Computed values

HSE06 run on ScSnSbTe4 (#160) finished: theoretical E_g (direct) = 0.667 eV
rVV10 run on In3AlS6 (#8), +2.4% shear, axes [100] and [010] (remark: doubtful: the cells may differ in a second way, such as a distortion that only some of them made, so their differences needn't come from the stated change) finished: theoretical E_g (direct) = 1.045 eV
DD-RSH-CAM run on CuNbO3 (#12) finished: theoretical E_g (direct) = 3.111 eV; vs measured: smallest direct gap = 2.09 eV (powder, diffuse reflectance)
sX-LDA run on B3P2Sb (#156), under biaxial strain of +1.5% in the (0001) plane finished: theoretical E_g (direct) = 1.682 eV